DFT results

| formula | symmetry | system | observed | functional | remark | result |
|---|---|---|---|---|---|---|
| CaCd₃(111) slab | Pm3̄m, No. 221 | 13.2 Å film | - | r²SCAN | doubtful | density of states within about 0.2 eV of the Fermi level 0.485 states/eV per atom |
| ordered Ge₀.₇₅Si₀.₂₅(112̄0) slab | R3m, No. 160 | 6.0 Å film, hydrogen-capped | - | HSE06@PBE | - | ionization potential 5.03 eV |
| HfCoNiSi₂ | I4̄m2, No. 119 | - | - | MACE-MPA-0 (machine-learned potential) | without LO-TO splitting | highest zone-center phonon frequency 478 cm⁻¹ |
| LiZnP | - | (110)-cut slab, about 14 Å thick | - | PBE | - | electron affinity 2.99 eV |
| Na4AgCl5 | C2/m | S substituting for Cl (site 3 of 3), 1 in 15 | - | r²SCAN | - | lattice constant a 6.785 Å; lattice constant b 19.71 Å; lattice constant c 3.962 Å; mean distance from the doped site to its 6 nearest neighbours 2.684 Å; change in volume per atom -0.693 % |
| ordered Sn₀.₁₂₅Si₀.₈₇₅C | R3m, No. 160 | B replacing C (BC) (site 7 of 8), 3.12% B | - | r²SCAN | - | lattice constant a 3.143 Å; lattice constant c 62.14 Å; mean distance from the doped site to its 4 nearest neighbours 1.949 Å; change in volume per atom 0.671 % |
| ordered GaSb₀.₂₅As₀.₇₅ | P3m1, No. 156 | neutral Ga monovacancy (VGa) (site 4 of 4), 32-atom cell, from the pure elements | - | RPBE+D3 | doubtful: it includes the strain energy of another functional's geometry | formation energy 1.21 eV |
| LiBaB₃S₆ | Cc, No. 9 | - | - | PBE | - | formation energy -0.94 eV per atom |
| Cd₃ZnS₃Se | P3m1, No. 156 | neutral S monovacancy (VS) (site 2 of 3), 32-atom cell, from the pure elements | - | PBEsol | - | formation energy 2.77 eV |
| MgScAlO4 | R3m | Cd substituting for Al, 1 in 4 | - | PET-OMat-S (machine-learned potential) | - | substitution energy 6.87 eV |
| PbGe4C5 | R3m | - | - | PET-OMat-S (machine-learned potential) | - | elastic constant C44 102.1 GPa; highest zone-centre vibration of the computed cell 758.0 cm⁻¹ |
| hcp Sc | P63/mmc | - | a = 3.31 Å (hcp), density = 2.99 g/cm³ (α, 293 K) | PBE | - | lattice constant a 3.321 Å; lattice constant c 5.162 Å; density 3.029 g/cm³; mean distance to the nearest neighbour 3.215 Å; shortest distance between two atoms 3.215 Å |
| TiWNi₂ | P4/mmm, No. 123 | - | - | PBE | - | calculated band gap 0.00 eV |
| Ge₂Si(100) slab | Imma, No. 74 | 5.9 Å film, hydrogen-capped | - | revPBE | - | calculated band gap 1.54 eV |
| Ca3PbF8 | Cmmm | Cl substituting for F (next to 3 Ca, 6 F and 1 Pb), 1 in 16 | - | PBE | - | lattice constant a 8.231 Å; lattice constant b 11.63 Å; lattice constant c 4.010 Å; mean distance from the doped site to its 10 nearest neighbours 2.909 Å; change in volume per atom 6.765 % |
| TiNi₃As₄ | P3̄m1, No. 164 | Hf replacing Ti (HfTi), 1 in 4 | - | PBE | doubtful: it includes the strain energy of another functional's geometry | substitution energy -0.07 eV |
| ordered Hf₀.₅Ti₀.₅O₂(100) slab | Pmn2₁, No. 31 | 7.8 Å film | Hf0.5Ti0.5O2 (orthorhombic, Pbcn): optical gap = 3.42 eV (film, annealed, indirect allowed transition, XPS Hf:Ti 0.38:0.62, optical absorption) | vdW-DF-cx | - | calculated band gap 3.89 eV |
| antifluorite Na₂Te(110) slab | - | 10.2 Å film | - | HSE06@PBE | - | calculated smallest direct gap 2.862 eV |
| rock-salt ScN | Fm-3m | (110) surface, 9.5 Å film | - | AM05 | - | ionization potential 2.89 eV |
| 2H-WSe₂ | P6₃/mmc, No. 194 | neutral W monovacancy (VW), under +0.8% of biaxial strain in the (0001) plane, 24-atom cell | - | PBE+D3(BJ) | - | mean outward shift of the defect site's first shell of neighbours -0.024 Å; largest shift of a host atom 0.066 Å |
| SbO | Pm-3m | - | - | MACE-MPA-0 (machine-learned potential) | - | volume 17.0 Å³ per atom |
| tetragonal WSi₂(110) slab | - | 9.1 Å film | - | PBEsol | - | density of states within about 0.2 eV of the Fermi level 0.531 states/eV per atom |
| NaYAgIn | - | (110) film, about 8 Å thick, with Cd for the outermost In | - | r²SCAN | - | density of states within about 0.2 eV of the Fermi level 0.719 states/eV per atom |
| Cu₃Al₂ | - | (001)-cut slab, about 10 Å thick ({103} on the underlying tetragonal axes) | - | PBE | - | work function 4.40 eV |